DFT results

| Formula | Space group | System | Functional | Mean atomic volume [Å^3/atom] | experiment |
|---|---|---|---|---|---|
| C11b WSi2 | - | - | PET-MAD-S 1.6 (machine-learned potential) | 13.3 | volume 13.48 Å³/atom (diffraction) |
| cubic K2SeBr6 | Fm-3m, cubic | - | MACE-MPA-0 (machine-learned potential) | 34.6 | volume 30.91 Å³/atom (diffraction) |
| hexagonal PdGe | P63/mmc, hexagonal | - | PET-MAD-S 1.6 (machine-learned potential) | 17.0 | PdGe (Pnma): volume 15.75 Å³/atom (diffraction) |
| HfTi | P-6m2 | 1 + 1 superlattice | SCAN | 19.5 | - |